Calculated properties

- Al3As2Sb in P3m1: MACE-MPA-0 (machine-learned potential) volume 25.2 Å³/atom
- gray arsenic in R-3m: PBE+D3(BJ) volume 20.9 Å³/atom [experiment: volume 21.53 Å³/atom (diffraction)]
- hexagonal close-packed calcium: MEAM (force field) volume 43.5 Å³/atom [experiment: Ca (Fm-3m): volume 43.63 Å³/atom (299 K, diffraction)]
- Li2HCl in R-3m: MACE-MPA-0 (machine-learned potential) volume 13.3 Å³/atom
- NaCuPdH4 in I-4m2: DFT-PBE volume 10.3 Å³/atom
- Fe2Co3Ni3 in Pmmm, (001) biaxial strain, ε = +3%: MEAM (force field) volume 11.5 Å³/atom
- WMoS2Te2 in P-6m2, +1.5% biaxial strain in the (0001) plane: PBE+D3(BJ) volume 20.9 Å³/atom
- Zr2HfGeSi2N8 in Cm: DFT-PBEsol volume 11.7 Å³/atom
- GeSnSe4 in Imma: DFT-PBEsol volume 25.2 Å³/atom
- Mo4HgPb in C2/m, at 6 GPa: SevenNet-l3i5 (machine-learned potential) volume 17.4 Å³/atom
- La2FeAlO6 in R-3, (0001) biaxial strain, ε = -0.8%: PET-OMat-S (machine-learned potential) volume 11.4 Å³/atom
- WTiO4 in Cmmm, at a pressure of 6 GPa: PET-OMAD-S (machine-learned potential) volume 10.5 Å³/atom